Computed values

Compound	Space group	Functional	Volume [Å³/atom]	experiment
Dy-Au-In compound Dy2Au2In	P4/mbm	r²SCAN	23.1	volume = 22.99 Å³/atom (diffraction)
Ti2GeC MAX phase	P63/mmc	r²SCAN	13.3	-
TiNb4O5 (titanium niobium oxide)	P4/mmm	PBEsol	12.0	-
Li2Ti3Pd2AuIn3	P3m1	HSEsol	16.6	-
cubic indium digermanate	-	r²SCAN	10.5	In2Ge2O7 (C2/m): volume = 12.73 Å³/atom (300 K, diffraction)
Hf2AlSi2 (hafnium aluminum silicide)	Immm	r²SCAN	16.6	-
Ni2MnS3 (nickel manganese sulfide)	P63/mmc	r²SCAN	14.9	-
PtIr2O6	P42/mnm	PBEsol	10.6	-
hafnium diphosphate	P21	r²SCAN	14.7	-
CuMg2Se6	Pbca	r²SCAN+rVV10	21.2	-
MgZnSe4	P21/c	r²SCAN+rVV10	21.4	-
PrWN3 (praseodymium tungsten nitride)	Pna21	r²SCANh	12.8	-
Na3MgAs	P-3m1	r²SCAN	25.9	-
Y4ON3	Pm-3m	r²SCAN	14.4	-
HfTi2Nb4Mo	R3m	r²SCAN	17.8	-
BeCo2O4 (beryllium cobalt oxide)	Imma	r²SCAN	8.1	-
CdIn2SiP4	I-42m	r²SCAN	23.4	-
Mg8Cd2SeS9	P3m1	r²SCAN	23.5	-
Y-Hf-Cu compound YHf2Cu2	I4/mmm	r²SCAN	19.3	-
Pb2FeRuO6 (lead iron ruthenium oxide)	I4mm	HSE06	13.0	-
Tl2Cd2O3	P21/c	HSE06	19.0	-
Cr2TiO5	C2/c	r²SCAN+U	10.2	-
Hg3Zn3Se2S4	P-4m2	r²SCAN	23.6	-
Ag3Ir5S9 (silver iridium sulfide)	P-31m	HSE06	18.9	-
Tl3TaS2 (thallium tantalum sulfide)	R3m	r²SCAN+rVV10	23.9	-
ZnIn3As3Te	R3m	r²SCAN+rVV10	28.1	-
NaZnP (sodium zinc phosphide)	P4/nmm	r²SCAN	18.6	-
Sr2ScIrAsO3	P4/nmm	r²SCAN	16.3	-
U2Mo2C3 (uranium molybdenum carbide)	C2/m	PBEsol	13.2	-
K2CdSn	Cmcm	r²SCAN	37.8	-
ordered Cd0.375Zn0.625Br2	P21/m	r²SCAN+rVV10	29.6	-
KBa7Fe2Ti3Nb3O24	P3m1	r²SCAN+U	13.5	-